tetragonal Al2 Co2 Ti1 (I4/mmm), (001) in-plane biaxial strain of +2% | PET-OMat-S (machine-learned potential) | volume: 13.6 Å³/atom
SrPbSn2O6 (Pmm2) | PBE+U | volume: 14.1 Å³/atom
clausthalite (lead selenide) | GGA-PBEsol | volume: 28.3 Å³/atom [expt.: volume 28.45 Å³/atom (120 K, diffraction)]
SnCdO2 (P4mm), at 3 GPa | LDA | volume: 14.8 Å³/atom
LaLuO3 (P3m1), -1.6% biaxial strain in the (0001) plane | LDA | volume: 13.7 Å³/atom
HfZrO4 (P-4m2), -1.6% biaxial strain in the (001) plane | GGA-PBEsol | volume: 10.7 Å³/atom
trigonal As2 Ca1 Ga1 Li1 (P3m1), (0001) in-plane biaxial strain of -3.6% | GGA-PBEsol | volume: 19.7 Å³/atom
monoclinic Al2 Cu1 Pt1 (P2/m), (001) in-plane biaxial strain of -1.5% | GGA-PBEsol | volume: 13.8 Å³/atom
CdI2-type nickel ditelluride | r²SCAN+rVV10 | volume: 22.7 Å³/atom [expt.: volume 22.94 Å³/atom (diffraction)]
trigonal Cd2 S1 Se1 (P3m1), (11-20) in-plane biaxial strain of +3% | GGA-PBEsol | volume: 27.2 Å³/atom
HfMoCl6 (P312), at 3 GPa | PBE+D3(BJ) | volume: 20.7 Å³/atom
rock-salt cesium chloride | LDA | volume: 38.4 Å³/atom [expt.: volume 43.24 Å³/atom (diffraction)]
cubic Cd3 S4 Zn1 (P-43m), P-42m ordering | Stillinger-Weber (force field) | volume: 23.5 Å³/atom
pyrite-type ruthenium ditelluride, (001) in-plane biaxial strain of +1% | GGA-PBE | volume: 22.9 Å³/atom [expt.: unstrained RuTe2 (Pa-3): volume 21.75 Å³/atom (diffraction)]
4H-Cu (P63/mmc) | LDA | volume: 11.1 Å³/atom [expt.: Cu (Fm-3m): volume 11.83 Å³/atom (diffraction)]
alpha-GeSe (Pnma) | LDA | volume: 21.6 Å³/atom [expt.: volume 22.57 Å³/atom (diffraction)]
trigonal Ag1 Al1 Cu2 (P3m1) | GGA-PBE | volume: 14.2 Å³/atom
zinc-blende GaN (F-43m), at 3 GPa | WC | volume: 11.2 Å³/atom [expt.: GaN (P63mc) at ambient pressure: volume 11.52 Å³/atom (diffraction)]
InGa2N3 (R3), -1.2% biaxial strain in the (0001) plane | GFN1-xTB (tight binding) | volume: 14.0 Å³/atom
cubic Hf1 O6 Sr2 Zr1 (Fm-3m) | MACE-MPA-0+D3(BJ) (machine-learned potential) | volume: 14.3 Å³/atom
tetragonal Hf1 O6 Sr2 Ta1 (P4/mmm), at 5 gigapascals | LDA | volume: 12.7 Å³/atom
zirconium carbosulfide MAX phase | r²SCAN | volume: 15.5 Å³/atom [expt.: volume 15.12 Å³/atom (diffraction)]
monoclinic C2 N4 Nb3 Ta3 (Cm), (001) in-plane biaxial strain of -1% | PET-OMat-S (machine-learned potential) | volume: 10.8 Å³/atom
hexagonal Ga1 O3 Sc1 (P63/mmc) | GGA-PBEsol | volume: 11.0 Å³/atom
tetragonal Se5 Ta1 V1 (I4mm) | GGA-PBE | volume: 37.8 Å³/atom
monoclinic Nb3 Se1 Te5 (Cm) | GGA-PBE | volume: 25.3 Å³/atom
trigonal Li1 Na3 S4 (P-3m1), (0001) in-plane biaxial strain of +2.4% | PET-MAD-S 1.6+D3(BJ) (machine-learned potential) | volume: 20.7 Å³/atom
monoclinic Ge1 N2 O1 Si1 (Cc), Cc chemical order, 71% hetero-pairs | GGA-PBEsol | volume: 12.9 Å³/atom
PbMgSSe (Pmm2) | r²SCAN | volume: 30.4 Å³/atom
zinc-blende indium nitride | r²SCAN | volume: 15.7 Å³/atom [expt.: InN (P63mc): volume 15.39 Å³/atom (diffraction)]
trigonal In2 N1 P1 (P3m1) | GGA-PBE | volume: 21.0 Å³/atom
NaTl-type LiCd (Fd-3m) | r²SCAN | volume: 18.5 Å³/atom